Simulation summary

At the HSE06 level, orthorhombic ordered Ge1.5Si1.5C [Pmm2] (under 3 GPa pressure) (remark: without LO-TO splitting) shows a highest phonon wavenumber at q = 0 (without LO–TO splitting) of 671 cm-1.
According to PBEsol, tetragonal Ba2SeH2 [I4/mmm] ((100)-plane biaxial strain: +0.5%) (remark: without LO-TO splitting) has a highest phonon wavenumber at q = 0 (without LO–TO splitting) of 849 cm-1.
At the PBEsol level, L12 Pt3Sn [Pm-3m] ((001)-plane biaxial strain: +2%) (remark: without LO-TO splitting) shows a highest phonon wavenumber at q = 0 (without LO–TO splitting) of 175 cm-1.
According to r2SCAN, tetragonal MnAl [P4/mmm] (under 5 GPa pressure) (remark: doubtful; without LO-TO splitting) has a highest phonon wavenumber at q = 0 (without LO–TO splitting) of 333 cm-1.
At the PBEsol level, BaY3Al8 [P3m1] (remark: without LO-TO splitting) shows a highest phonon wavenumber at q = 0 (without LO–TO splitting) of 354 cm-1.
According to PET-OMat-S (machine-learned potential), tetragonal V8Au [I4/mmm] ((001)-plane biaxial strain: +2%) (remark: without LO-TO splitting) has a highest phonon wavenumber at q = 0 (without LO–TO splitting) of 304 cm-1.
At the MACE-MPA-0 (machine-learned potential) level, tetragonal NaCuC2 [P4/mmm] (remark: without LO-TO splitting) shows a highest phonon wavenumber at q = 0 (without LO–TO splitting) of 1886 cm-1.
At the PBEsol level, tetragonal Zr2GaBi3 [P-4m2] (remark: without LO-TO splitting) shows a highest phonon wavenumber at q = 0 (without LO–TO splitting) of 180 cm-1.
According to PBEsol, tetragonal Ag2AuIn [P4/mmm] (remark: without LO-TO splitting) has a highest phonon wavenumber at q = 0 (without LO–TO splitting) of 154 cm-1.
At the HSE06 level, cubic MnFe7 [Fm-3m] (remark: without LO-TO splitting) shows a highest phonon wavenumber at q = 0 (without LO–TO splitting) of 312 cm-1.
At the rVV10 level, tetradymite (Bi2Te2S) [R-3m] (+1.2% shear strain between [11-20] and [0001]) (remark: without LO-TO splitting) shows a highest phonon wavenumber at q = 0 (without LO–TO splitting) of 183 cm-1.
At the HSE06 level, tetragonal Fe3Co4Ge [P4/mmm] (under 2 GPa pressure) (remark: without LO-TO splitting) shows a highest phonon wavenumber at q = 0 (without LO–TO splitting) of 302 cm-1.
According to optPBE-vdW, rhombohedral Cd3ZnSe2Te2 [R3m] (remark: without LO-TO splitting) has a highest phonon wavenumber at q = 0 (without LO–TO splitting) of 182 cm-1.
According to PET-OMAD-S (machine-learned potential), orthorhombic Hf2CuAl [Amm2] (remark: without LO-TO splitting) has a highest phonon wavenumber at q = 0 (without LO–TO splitting) of 347 cm-1.
According to PET-OMat-S (machine-learned potential), Rb2Ca2PAs [P4mm] (remark: without LO-TO splitting) has a highest phonon wavenumber at q = 0 (without LO–TO splitting) of 227 cm-1.
According to PBEsol, orthorhombic BaMgTe2 [Cmcm] (remark: without LO-TO splitting) has a highest phonon wavenumber at q = 0 (without LO–TO splitting) of 283 cm-1.
According to HSE06, trigonal Mg2B [P-3m1] (remark: without LO-TO splitting) has a highest phonon wavenumber at q = 0 (without LO–TO splitting) of 829 cm-1.
At the MACE-MPA-0 (machine-learned potential) level, tetragonal FeCd2Ag [P4/mmm] ((001)-plane biaxial strain: +1%) (remark: without LO-TO splitting) shows a highest phonon wavenumber at q = 0 (without LO–TO splitting) of 180 cm-1.
According to r2SCAN, hexagonal NaAlSbH [P63mc] (remark: without LO-TO splitting) has a highest phonon wavenumber at q = 0 (without LO–TO splitting) of 1680 cm-1.
At the PET-OMat-S (machine-learned potential) level, trigonal Co3PtNi2 [P3m1] (remark: without LO-TO splitting) shows a highest phonon wavenumber at q = 0 (without LO–TO splitting) of 282 cm-1.
According to PBEsol, tetragonal LaAlSi [I41md] (remark: without LO-TO splitting) has a highest phonon wavenumber at q = 0 (without LO–TO splitting) of 426 cm-1. In experiments on LaAlSi (I41md), the highest zone-centre phonon is 422 cm⁻¹ (body-centered tetragonal, LaPtGe-type, single crystal, 300 K, polarized Raman spectroscopy).
According to PBEsol, BaSb2Al2O7 [R32] (+1.2% uniaxial strain along [11-20]) (remark: without LO-TO splitting) has a highest phonon wavenumber at q = 0 (without LO–TO splitting) of 972 cm-1.
At the PBEsol level, lime (CaO) (strained +5.4% in shear between [110] and [001]) (remark: without LO-TO splitting) shows a highest phonon wavenumber at q = 0 (without LO–TO splitting) of 274 cm-1. In experiments on unstrained CaO (Fm-3m), the highest zone-centre phonon is 295 cm⁻¹ (infrared dielectric response).
According to r2SCAN, orthorhombic Rb2PtSe2 [Immm] ((100)-plane biaxial strain: +3.6%) (remark: without LO-TO splitting) has a highest phonon wavenumber at q = 0 (without LO–TO splitting) of 210 cm-1.